Calculated properties

We ran PBEsol+D3 on C<sub>4</sub>H<sub>16</sub>B<sub>5</sub>NO<sub>11</sub> [P1] (-0.75% equibiaxial strain in (001)) (remark: doubtful) and found that its harmonic average of the effective mass of holes over crystal directions is 7.944 m₀.
When Mg<sub>2</sub>SSe [C2/c] is calculated with rSCAN (remark: doubtful: it includes the strain energy of another functional's geometry), the energy per atom referenced to the Pmmn atomic arrangement is 0.283 meV per atom.
When NiCr<sub>2</sub>S<sub>4</sub> [C2/m] is calculated with PBEsol+DMFT, the max. long-lived d moment (PM state) is 2.625 Bohr magnetons and the maximum equal-time d-shell moment is 2.994 Bohr magnetons.
We ran hybrid DFT (HSE06) on NiZn13 [C2/m] and found that its computed band gap is 0.00 eV.
We ran rev-vdW-DF2 on Fe13CoIr2 [P4/mmm] and found that its N(E) within ~0.4 eV of E<sub>F</sub> is 0.928 states/eV per atom, its spin polarisation near the Fermi level is 5.03 % and its max. atomic spin moment m<sub>s</sub> is 2.460 Bohr magnetons.
When gamma-Au<sub>9</sub>In<sub>4</sub> (+3% equibiaxial strain in (001)) is calculated with DFT (r2SCAN) (remark: doubtful), the mean nearest-neighbour distance is 2.810 Å, the minimum distance from In to its nearest neighbors is 2.767 Å and the longest In–neighbour distance in the first coordination sphere is 3.271 Å.
When MgHfPtZn [P42/mmc] (+1.2% biaxial strain in the (001) plane) is calculated with DFT (r2SCAN), the V/N is 17.1 Å³/atom.
When PbHfS<sub>3</sub> [R3c] (-1.6% equibiaxial strain in (0001)) is calculated with GLLB-SC, the m<sub>e</sub>* is 0.45 m₀.
We ran hybrid DFT (HSE06) on Y4Hf3 [I4/mmm] (+3% biaxial strain in the (001) plane, other dimensions held) (remark: doubtful: the average over energy may be far from the value at the Fermi level itself, and can even change the other way) and found that its N(E) within ~0.2 eV of E<sub>F</sub> is 1.110 states/eV per atom.
We ran DFT (LDA) on 1T-manganese ditelluride and found that its min. optical phonon freq. at Γ (imag. as negative) is 115.0 cm-1.
We ran GFN1-xTB (tight binding) on Pb<sub>3</sub>SnTe<sub>4</sub> [C2/m] and found that its V/N is 28.8 Å³/atom.
When TiNbAl<sub>6</sub> [Cmmm] is calculated with PET-OMAD-S (machine-learned potential), the V/N is 15.6 Å³/atom.
When Ti<sub>3</sub>NbRu<sub>3</sub>Co [P4mm] is calculated with hybrid DFT (HSE06), the V/N is 14.4 Å³/atom.
We ran DD-r2SCANH on C<sub>14</sub>H<sub>4</sub>S<sub>12</sub> [P-1] and found that its computed band gap is 2.67 eV.
When dimorphite (As4S3) [Pnma] (at 1.5 GPa) is calculated with HSE06+D3, the a-axis lattice constant is 8.923 Å, the unit cell dimension b is 7.679 Å, the c-axis length is 10.05 Å, the ρ is 3.819 g/cm3, the mean nearest-neighbour distance is 2.212 Å and the minimum distance from S to its nearest neighbors is 2.208 Å. When As4S3 (Pnma) is measured, a = 9.12, b = 7.99, c = 10.1 Å (diffraction, on the paper's own axes). When As4S3 (dimorphite, Pnma) at ambient pressure is measured, the density is 3.58 g/cm³.
When MgY2Cu2 [P4/mbm] is calculated with hybrid DFT (HSE06) (remark: doubtful: it includes the strain energy of another functional's geometry), the enthalpy of formation is -0.24 eV atom⁻¹.
We ran hybrid DFT (HSE06) on Ag<sub>2</sub>CdSiS<sub>3</sub>Te [Cm] (+2.4% equibiaxial strain in (001)) and found that its longest Te–neighbour distance in the first coordination sphere is 2.830 Å and its out-of-plane strain ε<sub>⊥</sub> for the (001) orientation is -3.123 %.
When C<sub>5</sub>H<sub>8</sub>N<sub>4</sub>O<sub>4</sub> [Cc] is calculated with rVV10, the V/N is 9.1 Å³/atom. Experiment gives it a volume of 9.37 Å³/atom (100 K, diffraction).
When ScZr<sub>4</sub>TiSn<sub>4</sub> [P4/m] is calculated with DFT (r2SCAN), the bulk modulus B<sub>0</sub> is 106 GPa.
We ran HSE06+D3 on α-oxygen [C2/m] (under an applied pressure of 1.5 GPa) and found that its computed band gap is 3.85 eV.
We ran hybrid DFT (HSE06) on Pb<sub>2</sub>YNbO<sub>6</sub> [C2/m] (same cell size and shape as Pb<sub>2</sub>LaNbO<sub>6</sub>) and found that its computed band gap is 3.66 eV.
When MnPd4 [P-1] (+1% uniaxial strain along [010]) is calculated with SCAN+rVV10, the N(E) within ~0.4 eV of E<sub>F</sub> is 0.989 states/eV per atom and the max. atomic spin moment m<sub>s</sub> is 4.183 Bohr magnetons.
We ran rVV10 on La<sub>4</sub>PdCuZn<sub>2</sub> [P-6m2] and found that its N(E) within ~0.2 eV of E<sub>F</sub> is 1.189 states/eV per atom, its G<sub>Hill</sub> is 15.54 GPa, its modulus of elasticity (Hill average) is 40.22 GPa, its second-order elastic constant C<sub>11</sub> is 73.08 GPa, its second-order elastic constant C<sub>12</sub> is 38.41 GPa and its second-order elastic constant C<sub>13</sub> is 19.77 GPa.
When Ga<sub>3</sub>Al<sub>4</sub>P<sub>6</sub>Sb [R3m] is calculated with DFT-PBEsol, the N(E) within ~0.4 eV of E<sub>F</sub> is 0.069 states/eV per atom.